{"compound": "InGaO3", "space_group": "R-3", "system": "(0001) surface, 4.7 Å film", "method": "PBEsol", "ionization potential (IP) [eV]": 5.34}
{"compound": "TiPtSi2", "space_group": "Pmn2_1, no. 31", "system": "(100) surface plane, 6.0 Å thick", "method": "r²SCAN", "specific surface energy [J m-2]": 1.18}
{"compound": "MgCd2Zn3O6", "space_group": "Cm, no. 8", "system": "point defect V_{Cd}^0 (site 2 of 2), pure-element reservoirs, 36-atom supercell", "method": "SevenNet-0 (machine-learned potential)", "E_form [eV]": 3.99}
{"compound": "orthorhombic nickel monogermanide", "system": "(010) surface plane, 5.1 Å thick", "method": "optB88-vdW", "electron work function [eV]": 4.48}
{"compound": "W2S3Se", "space_group": "Cm", "method": "PBE+D3(BJ)", "average spacing between neighboring layers [angstrom]": 6.161}
{"compound": "PbCdTe2", "space_group": "R-3m", "system": "neutral Cd-on-Pb antisite, 28-atom cell", "method": "PBEsol", "remark": "doubtful", "density of electronic states g(E) within roughly 0.4 eV on either side of the Fermi level [states/eV per atom]": 0.145}
{"compound": "dinickel trioxide", "space_group": "R-3c, no. 167", "system": "(0001) surface plane, 6.6 Å thick", "method": "PBE", "⟨d_NN⟩ [angstrom]": 1.857, "z_max − z_min of the slab's atomic positions [angstrom]": 5.179, "minimum atomic pair distance r_min [angstrom]": 1.800}
{"compound": "platinum", "space_group": "Fm-3m, no. 225", "experimental value": "band gap = 0 eV (a metal, no gap)", "method": "r2SCAN+rVV10", "calculated bandgap energy [eV]": 0.00}
{"compound": "BaCoNiAs2", "space_group": "I-4m2, no. 119", "method": "PBEsol", "remark": "doubtful: it includes the strain energy of another functional's geometry", "formation enthalpy [eV/atom]": -0.63}
{"compound": "Ge2SiN4", "space_group": "R3m, no. 160", "method": "PBEsol", "lattice constant a [angstrom]": 5.709, "unit-cell edge length c [angstrom]": 13.97, "ρ [g/cm^3]": 5.797, "⟨d_NN⟩ [angstrom]": 1.867, "average distance from Si to its 4 nearest neighbors [angstrom]": 1.860}
{"compound": "rock-salt RbH", "space_group": "Fm-3m", "system": "(001) surface, 11.9 Å film", "method": "PBEsol", "z_max − z_min of the slab's atomic positions [angstrom]": 8.885}
{"compound": "V3B4", "space_group": "Immm, no. 71", "experimental value": "volume = 8.62 Å³/atom (295 K, diffraction)", "method": "PET-MAD-S 1.6 (machine-learned potential)", "V/N [Å^3/atom]": 8.4}
{"compound": "Si6Ge3CSn2", "space_group": "Cm, no. 8", "method": "rSCAN", "remark": "doubtful: it includes the strain energy of another functional's geometry", "formation enthalpy [eV/atom]": 0.28}
{"compound": "cobalt metal", "system": "(0001) film, t ≈ 12 Å, outermost Co atoms replaced with Pd", "method": "PBEsol", "⟨d_NN⟩ [angstrom]": 2.428, "thickness d from the bottommost to the topmost atom [angstrom]": 10.39, "distance from a substituted site to the nearest host atom in the film [angstrom]": 2.639}
{"compound": "Ba2SnPbO6", "space_group": "Fm-3m, no. 225", "method": "PBEsol", "bulk modulus K [GPa]": 125}
{"compound": "SiC7", "space_group": "P-42m, no. 111", "system": "point defect B_{Si}, doped at 1 in 4, biaxially strained by -1% in the (001) plane", "method": "GFN1-xTB (tight binding)", "calculated widest gap in the density of states around E_F [eV]": 4.978, "calculated HOMO-LUMO energy gap ΔE_HL [eV]": 0.000}
{"compound": "cobalt distannide", "system": "(101) film, t ≈ 8 Å, outermost Sn atoms replaced with Si", "method": "PBEsol", "⟨d_NN⟩ [angstrom]": 2.453, "thickness d from the bottommost to the topmost atom [angstrom]": 6.037, "distance from a substituted site to the nearest host atom in the film [angstrom]": 2.321}
{"compound": "Mg2ZnO3", "space_group": "P-3m1, no. 164", "system": "(10-10) surface plane, 10.4 Å thick", "method": "PBE", "ionization potential (IP) [eV]": 4.04}
{"compound": "MgZn3O4", "space_group": "Amm2", "method": "SCAN", "formation enthalpy [eV/atom]": -1.95}
{"compound": "GaAlO3", "space_group": "R32", "method": "PBE", "C44 [GPa]": 94.84, "VRH Poisson's ratio": 0.279, "longitudinal wave speed c_L in a polycrystal [km s⁻¹]": 8.427, "transverse elastic wave velocity in the polycrystal [km s⁻¹]": 4.663, "Debye temperature from elastic wave velocities [K]": 732.4}
{"compound": "rock-salt yttrium monobismuthide", "space_group": "Fm-3m, no. 225", "method": "r²SCAN", "V/N [Å^3/atom]": 31.6}
{"compound": "ordered TiSi0.5Ge0.5", "space_group": "C2/m, no. 12", "system": "(100) surface plane, 4.4 Å thick", "method": "r²SCAN", "remark": "doubtful: it includes the strain energy of another functional's geometry", "specific surface energy [J m-2]": 0.92}
{"compound": "ordered In0.8Ga0.2As", "space_group": "R3m, no. 160", "experimental value": "In0.8Ga0.2As (alloy, F-43m): highest zone-centre phonon = 250 cm⁻¹ (far-infrared reflectivity)", "method": "PBEsol", "remark": "without LO-TO splitting", "highest-frequency Γ mode without LO–TO splitting [cm⁻¹]": 246}
{"compound": "wurtzite GaP", "space_group": "P63mc", "system": "(11-20) surface, 7.6 Å film", "experimental value": "GaP (P63mc): band gap = 2.19 eV (nanostructure, film, 10 K, photoluminescence excitation)", "method": "HSE06@PBE", "calculated bandgap energy [eV]": 2.44}
{"compound": "ordered In0.2Ga0.8", "space_group": "P4/nbm, no. 125", "system": "(100) surface plane, 11.4 Å thick", "method": "PBEsol", "electron work function [eV]": 4.05}
{"compound": "FeB-type TiSi", "space_group": "Pnma", "system": "(100) surface, 6.5 Å film", "method": "PBE+D2", "electron work function [eV]": 2.96}
{"compound": "R8 elemental silicon", "space_group": "R-3, no. 148", "system": "point defect V_{Si}^0 (site 1 of 2), in-plane strain: -1% biaxial, plane: (0001), cell size: 32 atoms, μ_i = μ_i(pure element)", "method": "SCC-DFTB (tight binding)", "E_form [eV]": 2.47}
{"compound": "BaSr2O3", "space_group": "P-3m1, no. 164", "system": "(10-10) surface plane, 9.6 Å thick", "method": "PBE", "remark": "doubtful: it includes the strain energy of another functional's geometry", "specific surface energy [J m-2]": 1.34}
{"compound": "W2CuAl5", "space_group": "Cmmm, no. 65", "system": "at a (110) biaxial strain of +1.6%", "method": "r²SCAN", "density of electronic states g(E) within roughly 0.4 eV on either side of the Fermi level [states/eV per atom]": 0.130}
{"compound": "ordered MgSe0.4Te0.6", "space_group": "C2/m, no. 12", "system": "point defect V_{Te}^0 (site 2 of 2), 40-atom host supercell", "method": "r²SCAN", "average displacement of first-nearest-neighbor atoms away from the defect site [angstrom]": -0.008, "max. displacement of host atoms [angstrom]": 0.136}
{"compound": "MgZnSi2N4", "space_group": "Pc, no. 7", "system": "point defect V_{Mg}^0, pure-element reservoirs, 32-atom supercell", "method": "PET-OMat-S+D3(BJ) (machine-learned potential)", "E_form [eV]": 6.58}
{"compound": "bcc barium metal", "experimental value": "band gap = 0 eV (bcc, a metal, no gap)", "method": "revPBE", "calculated bandgap energy [eV]": 0.00}